Formula  Symmetry  Case  Method  Remark  Average electron effective mass [m0]  lab value
InSiTe3  P-31m, no. 162  ultrathin sheet, 1 layer  GAM  -  0.35  -
Al2GaAs3  Pmn21, no. 31  -  TASK  doubtful  0.33  -
InGaS2  C2/c  -  r2SCAN-L  -  0.32  -
barium ferroniobate  Fm-3m, no. 225  -  r²SCAN  not the ground state; doubtful  0.72  -
Pd2OCl2  I41/amd  -  r²SCAN  -  1.31  -
NiCdRbCsF6  F-43m, no. 216  -  LMBJ  not the ground state  0.63  -
BiScSb2Se6  Cm, no. 8  -  HISS  -  0.31  -
Bi4SrBaO8  Cm, no. 8  -  EV93  -  0.47  -
HgHI  P1, no. 1  -  rev-vdW-DF2  -  0.38  -
ordered GeS0.25Se0.75  P21/m, no. 11  ultrathin sheet, 3 layers  rVV10  -  0.20  -
Ir2SbAsS2  P21  -  PBEsol  -  0.57  -
CaOCl  C2/m  sheet, 3 layers  HSE06+D3  doubtful  0.81  -
bismuth tellurium chloride  P63mc, no. 186  -  rev-vdW-DF2  -  0.19  BiTeCl (P63mc): electron mass 0.2 m_e (doped, in the basal plane, Shubnikov-de Haas oscillations)
SnCa2SiO6  C2/m, no. 12  -  mBEEF  -  0.45  -
CdV2Br6  C2/m, no. 12  -  rev-vdW-DF2  -  0.41  -
1T-platinum disulphide  -  -  r2SCAN+D3(BJ)  -  0.30  -
MgLiKO2  C2/m, no. 12  -  rMGGAC  -  0.48  -
Ag4Ca4Te4I3Cl  Cm, no. 8  -  rev-vdW-DF2  -  0.26  -
ordered Rb0.4Na0.6Br  C2/m, no. 12  -  PBEsol  -  0.34  -
Hg2TeO4  P2/c, no. 13  -  PBEsol  -  0.20  -
sodium zinc arsenate  I-4, no. 82  -  LDA  -  0.41  -
AlTlPo2  I4/mcm, no. 140  -  SCAN+rVV10  -  0.29  -
GaAlRb2Se3S  P1, no. 1  -  HSE06  -  0.30  -
MnInI3  C2/m, no. 12  -  PBEsol  not the ground state; doubtful  2.53  -